Calculated properties

Rb2Li2MgZnSe4 (C222, orthorhombic)
functional: r²SCAN
cell volume per atom: 25.3 Å^3/atom

Mn5Fe (P-62m)
functional: r²SCAN
remark: doubtful: a missing or small moment may come from starting with too little spin, or none
ΔEf: 0.51 eV/atom

NaIrTe2 (R3m)
functional: GGA-PBEsol
calculated energy gap: 0.32 eV

Pb6S5Se (P-3m1, trigonal)
functional: MACE-MPA-0 (machine-learned potential)
Hill shear modulus: 24.32 GPa
Young's modulus E in the Hill approximation: 62.53 GPa
elastic constant C11: 79.30 GPa
elastic constant C12: 28.32 GPa
elastic constant C13: 38.32 GPa
elastic constant C33: 69.59 GPa

Ba4Sb2O (I4mm, tetragonal)
functional: rev-vdW-DF2
cell volume per atom: 35.9 Å^3/atom
observed: Ba4Sb2O (I4/mmm): volume 33.55 Å³/atom (diffraction)

NbAu (P4/mmm, tetragonal)
functional: r²SCAN
min. optical phonon freq. at Γ (imag. as negative): 128.9 cm⁻¹

ZnSe (Fm-3m), +3% biaxial strain in the (001) plane, other dimensions held
functional: HSE
min. optical phonon freq. at Γ (imag. as negative): -87.51 cm⁻¹

PdCuIn4 (I422, tetragonal)
functional: HSE
remark: doubtful: it includes the strain energy of another functional's geometry
ΔEf: -0.30 eV/atom

Y2Ru2Zn (Immm)
functional: HSEsol
min. optical phonon freq. at Γ (imag. as negative): 111.2 cm⁻¹

Au4Si (I-42m, tetragonal), -4.5% uniaxial strain along [110], other dimensions held
functional: HSE
electronic DOS in a window of about ±0.2 eV centered on the Fermi energy: 0.094 states/eV per atom
elastic strain energy: 16.21 meV atom⁻¹
σ_uniaxial (tensile > 0): -6.896 GPa

TiRuAl2 (F-43m)
functional: WC
calculated direct band gap: 0.462 eV

AsS2 (P21)
functional: HSE06+D3(BJ)
calculated energy gap: 2.13 eV

Ta2Ti3CN4 (P-6m2, hexagonal)
functional: HSE
electronic DOS in a window of about ±0.2 eV centered on the Fermi energy: 0.162 states/eV per atom
degree of spin polarisation around EF: -25.22 %
largest on-site spin moment: 0.663 μ_B

VS2 (R-3m, rhombohedral), +1.6% biaxial strain in the (0001) plane, other dimensions held
functional: LDA (VWN)
electronic DOS in a window of about ±0.2 eV centered on the Fermi energy: 0.800 states/eV per atom
average vF: 2.742 10⁵ m/s
largest on-site spin moment: 0.000 μ_B

KSnH (P21/m, monoclinic)
functional: HSE
unit-cell parameter a: 5.502 Å
lattice constant b: 4.616 Å
unit-cell parameter c: 7.158 Å
mass per unit volume: 3.138 g cm⁻³
mean distance to the closest neighbouring atom: 2.113 Å
angle β between the conventional lattice vectors a and c: 112.4 °

Cd5Se3Te2 (Imm2), on the lattice of Hg5Se3Te2
functional: r²SCAN
mean distance to the closest neighbouring atom: 2.708 Å
average nearest-neighbor distance at the 4-coordinate Cd site: 2.747 Å

MgCd5Se6 (C222, orthorhombic)
functional: GGA-PBEsol
remark: doubtful
static εr: 10.4

SrGeP (P4/nmm, tetragonal)
functional: GGA-PBEsol
remark: without LO-TO splitting
maximum zone-center phonon frequency (no LO-TO splitting): 396 cm⁻¹

Ru2AlCu (R-3m, rhombohedral), on the lattice of Ru2NiCu
functional: GGA-PBEsol
average vF: 3.045 10⁵ m/s

Y6InBiO2 (Fm-3m), -0.5% uniaxial strain along [110]
functional: r²SCAN
calculated energy gap: 0.00 eV

VRuGe (P-6m2, hexagonal)
functional: r²SCAN
electronic DOS in a window of about ±0.2 eV centered on the Fermi energy: 0.687 states/eV per atom
average vF: 4.253 10⁵ m/s
direction-averaged Drude plasma frequency: 5.198 eV
in-plane Drude plasma frequency: 4.619 eV
ħω_p,c: 6.197 eV
ρ × λ (directional average): 8.943 10⁻¹⁶ Ω m²

KTaP2 (I-42d, tetragonal)
functional: GGA-PBEsol
min. optical phonon freq. at Γ (imag. as negative): 24.35 cm⁻¹

Ba2ZrSnO6 (Fm-3m, cubic)
functional: HSE
ΔEf: -2.86 eV/atom

Ba4Li3AgSb4 (Imm2, orthorhombic)
functional: PET-OMat-S+D3(BJ) (machine-learned potential)
remark: without LO-TO splitting
maximum zone-center phonon frequency (no LO-TO splitting): 360 cm⁻¹